Simulation summary

[SevenNet-l3i5 (machine-learned potential)] Hf2ZrSnO8 [P-4m2]: cell volume per atom = 11.6 Å^3/atom
[PBE] monoclinic HfTi₂VO₈ [Cm, No. 8], +3% isotropic strain within the (001) plane: cell volume per atom = 13.2 Å^3/atom
[GFN1-xTB (tight binding)] tetragonal B₃P₂As [I4̄m2, No. 119], -1% axial strain in the [100] direction: cell volume per atom = 12.2 Å^3/atom
[PET-MAD-S 1.6 (machine-learned potential)] hexagonal CaMgCuS₃ [P6̄, No. 174]: cell volume per atom = 20.7 Å^3/atom
[PBEsol] cubic titanium disilicide [Fm3̄m, No. 225]: cell volume per atom = 16.9 Å^3/atom [experimental value: TiSi2 (Fddd): volume 14.14 Å³/atom (diffraction)]
[GFN1-xTB (tight binding)] monoclinic Co₃Ni₂Si₁₀ [C2/m, No. 12], +2% axial strain in the [010] direction: cell volume per atom = 14.1 Å^3/atom
[r2SCAN] Cu2CdZrSe4 [I-42m]: cell volume per atom = 24.6 Å^3/atom
[PBE+D3(BJ)] trigonal hafnium ditelluride [P3̄m1, No. 164], -1% isotropic strain within the (0001) plane: cell volume per atom = 28.2 Å^3/atom
[PET-MAD-S 1.6+D3(BJ) (machine-learned potential)] ilmenite-type magnesium metasilicate: cell volume per atom = 8.7 Å^3/atom [experimental value: volume 8.75 Å³/atom (diffraction)]
[optB88-vdW] C [Fmmm], +1% uniaxial strain along [100]: cell volume per atom = 8.9 Å^3/atom [experimental value: unstrained C (Fmmm): volume 8.74 Å³/atom (diffraction)]
[MACE-MPA-0 (machine-learned potential)] Ce2ZrO6 [Immm], +1.5% biaxial strain in the (100) plane: cell volume per atom = 13.0 Å^3/atom
[EAM (force field)] Mo6PtAl [Pm-3], -1.6% biaxial strain in the (110) plane: cell volume per atom = 15.9 Å^3/atom
[MACE-MPA-0 (machine-learned potential)] trigonal EuSnN₂ [P3m1, No. 156], -2% isotropic strain within the (101̄0) plane: cell volume per atom = 17.8 Å^3/atom
[r2SCAN] cubic CaY [Pm3̄m, No. 221]: cell volume per atom = 36.3 Å^3/atom
[PBE] tetragonal ScInAlN₃ [I4mm, No. 107]: cell volume per atom = 11.2 Å^3/atom
[PBEsol] monoclinic Fe₃PdNi₂ [C2/m, No. 12], -1% isotropic strain within the (001) plane: cell volume per atom = 11.5 Å^3/atom
[LDA] NaK3S2 [Fd-3m]: cell volume per atom = 28.0 Å^3/atom
[PET-MAD-S 1.6 (machine-learned potential)] orthorhombic In₄GaSb₃P₂ [Imm2, No. 44]: cell volume per atom = 29.6 Å^3/atom
[PBEsol] monoclinic Ge₂SSe₃ [C2, No. 5]: cell volume per atom = 26.0 Å^3/atom
[RPBE] rhombohedral BaTiO3 [R3m]: cell volume per atom = 14.0 Å^3/atom [experimental value: volume 12.85 Å³/atom (diffraction)]
[PBE] monoclinic Co₂NiSn₂S₂ [C2/m, No. 12], +1% axial strain in the [001] direction: cell volume per atom = 16.3 Å^3/atom
[PET-OMAD-S (machine-learned potential)] tetragonal SnNb₂CGe₂ [I4̄m2, No. 119]: cell volume per atom = 19.9 Å^3/atom
[r2SCAN] IrCuAl6 [P-6m2], at 5 GPa: cell volume per atom = 14.7 Å^3/atom
[PBE+D3(BJ)-ATM] tetragonal Sc₃GaN₄ [P4/mmm, No. 123]: cell volume per atom = 10.9 Å^3/atom
[PET-OMAD-S (machine-learned potential)] trigonal WMoN₂ [P3m1, No. 156]: cell volume per atom = 9.9 Å^3/atom
[PBEsol] tetragonal Na₂MnCoAs₂ [P4̄m2, No. 115], +0.8% isotropic strain within the (110) plane (remark: doubtful): cell volume per atom = 17.8 Å^3/atom
[PET-OMat-S (machine-learned potential)] orthorhombic Ni₆GeSi₅ [Pmm2, No. 25] (remark: doubtful: it relaxed to a cell whose proportions differ from the given one's by over 8%): cell volume per atom = 11.8 Å^3/atom
[PET-OMat-S (machine-learned potential)] tetragonal CaPd₂As₂ [I4/mmm, No. 139]: cell volume per atom = 19.5 Å^3/atom
[SevenNet-l3i5 (machine-learned potential)] Y2ScInN4 [R3m]: cell volume per atom = 13.6 Å^3/atom
[CHGNet 0.3.0 (machine-learned potential)] La3FeAl2O9 [P-3m1]: cell volume per atom = 11.5 Å^3/atom
[PBE] W3GeSi5 [Imm2], -1.6% biaxial strain in the (001) plane: cell volume per atom = 13.6 Å^3/atom
[MACE-MPA-0 (machine-learned potential)] monoclinic CoNiCuSn [P2₁/m, No. 11], -1.5% axial strain in the [001] direction: cell volume per atom = 13.2 Å^3/atom